DFT results

Calculations on ZrTa$_2$C$_3$ (zirconium tantalum carbide) (C2/m) with PBEsol yield a lattice constant a of 16.56 Å, a lattice constant b of 3.190 Å, a lattice constant c of 5.523 Å, a density of 11.81 g/cm³, a mean distance to the nearest neighbour of 2.233 Å and a β of the conventional cell of 109.4 °.
With PBE, we obtain for CaIn$_2$ZrO$_6$ (calcium indium zirconium oxide) (R32) (in the PbIn$_2$ZrO$_6$ lattice) an electron effective mass of 0.45 m_e.
With PBEsol, we obtain for monoclinic WO3 (P21/c) (+3.6% shear strain between [010] and [100]) (remark: doubtful: the cells may differ in a second way, such as a distortion that only some of them made, so their differences needn't come from the stated change) an electron effective mass of 0.41 m_e. Measurements on unstrained WO3 (P21/c) find an electron mass of 0.9 m_e (298 K, approximate value).
Calculations on cubic Rb$_2$SnBr$_6$ (biaxial ε$_∥$ = +1%, (110) plane) with GLLB-SC (remark: doubtful) yield a hole mass (harmonic mean over directions) of 1.538 m_e.
Calculations on HfNiGe$_2$Si$_2$ (C2) with PBE yield a density of states within about 0.2 eV of the Fermi level of 0.511 states/eV per atom.
With PET-OMat-S (machine-learned potential), we obtain for InGa$_2$BSb$_4$ (P3m1) a lowest optical phonon at the zone centre (negative if imaginary) of 14.71 cm⁻¹.
Calculations on Zr2HfO6 (I4/mmm) (at 4.5 GPa) with vdW-DF-cx yield a calculated smallest direct gap of 3.591 eV.
Calculations on ordered Hf$_{0.5}$Ti$_{0.5}$Br$_4$ (P2) with PET-MAD-S 1.6+D3(BJ) (machine-learned potential) yield a bulk modulus of 13 GPa.
With PBE+D3(BJ), we obtain for SbTaS$_4$ (Cm) (P = 4.5 GPa) a density of states within about 0.2 eV of the Fermi level of 0.260 states/eV per atom.
With LAK, we obtain for ordered Ba$_{0.5}$Ca$_{0.5}$FI (R3m) a calculated band gap of 3.84 eV.
With r²SCAN, we obtain for SbAuS$_3$ (C2/c) a formation energy of -0.05 eV/atom.
Calculations on a nanosheet of Sc$_2$Se$_2$Te (biaxially strained in plane by +0.75%) with HSE03 yield a calculated band gap of 1.16 eV.
With GFN1-xTB (tight binding), we obtain for In$_7$PAs$_6$ (R3) (biaxial ε$_∥$ = -1.5%, (11$\bar{2}$0) plane) an energy relative to the unstrained cell of 2.799 meV/atom and a mean in-plane stress, positive in tension of -1.065 GPa.
With PET-OMat-S (machine-learned potential), we obtain for Pd$_2$Au$_3$In$_2$Si$_3$ (palladium gold indium silicide) (P2/m) a volume of 18.4 Å³/atom.
With PBEsol, we obtain for Sb$_4$Si$_3$O$_{12}$ (I$\bar{4}$3d) a volume of 14.2 Å³/atom.
With rev-vdW-DF2, we obtain for Ge2TiSbTe5 (P3m1) a volume of 28.1 Å³/atom.
Calculations on Ga5AlSb6 (P3m1) with PBE yield a volume of 30.1 Å³/atom.
Calculations on In$_2$AlAsSb$_2$ (Imm2) with r²SCAN yield a longest distance from Al to its first shell of neighbours of 2.666 Å.
Calculations on Ba2SrTi3O9 (Cmmm) (+3% biaxial strain in the (001) plane, other dimensions held) with PBEsol yield a mean distance to the nearest neighbour of 2.167 Å, a shortest distance from O to its first shell of neighbours of 1.975 Å and a longest distance from O to its first shell of neighbours of 2.061 Å.
Calculations on WTiO$_4$ (tungsten titanium oxide) (I$\bar{4}$m2) with PW91 yield a density of states within about 0.2 eV of the Fermi level of 0.338 states/eV per atom.
Calculations on Nb$_4$InC$_3$ (niobium indium carbide) (P6$_3$/mmc) with vdW-DF2 yield a density of states within about 0.4 eV of the Fermi level of 0.277 states/eV per atom.
Calculations on α-GeTe (R3m) (biaxial ε$_∥$ = +2%, (0001) plane) with PBEsol yield an energy relative to the unstrained cell of 6.106 meV/atom and a mean in-plane stress, positive in tension of 1.927 GPa.
With PBEsol, we obtain for MnNi$_3$B$_2$C$_2$ (P$\bar{6}$m2) (remark: doubtful: it includes the strain energy of another functional's geometry) a formation energy of 0.24 eV/atom.
With LDA, we obtain for rock-salt InN (Fm-3m) a volume of 12.4 Å³/atom. As measured, InN (P63mc) has a volume of 15.39 Å³/atom (diffraction).
Calculations on Pb$_2$HfSnO$_6$ (lead hafnium tin oxide) (I4mm) with PBEsol yield a hole mass (harmonic mean over directions) of 0.647 m_e.
With WC, we obtain for RbO (P63/mmc) an energy relative to the P-62m structure of 37.15 meV/atom.
With PBE, we obtain for rutile HfO$_2$ a calculated band gap of 3.98 eV. As measured, HfO2 (monoclinic, P21/c) has a band gap of 5.7 eV.
Calculations on Mn$_2$Co$_2$N (manganese cobalt nitride) (Cmmm) ([010]–[100] shear strain: +3%) with PBEsol yield a largest spin moment on one atom of 2.067 μB.
With PBEsol, we obtain for Si$_3$GeSn$_2$ (I$\bar{4}$m2) (P = 1 GPa) a change in volume of -1.425 %.
With MACE-MPA-0 (machine-learned potential), we obtain for CsSnI$_2$Br (P4/mmm) (ordered, space group Pmmm) an energy relative to the P4/mmm order of 0.000 meV/atom.
With PBEsol, we obtain for the Pd-Ag-Cu-Sn compound Pd$_2$Ag$_7$Cu$_3$Sn$_4$ (Pm) (-3.6% strain along [001], no Poisson relaxation) a calculated band gap of 0.00 eV.
With PBE, we obtain for ordered Ga$_{0.5}$Al$_{0.5}$N (Cm) (under biaxial strain of -3.6% in the (100) plane, other dimensions fixed) an electron effective mass of 0.26 m_e.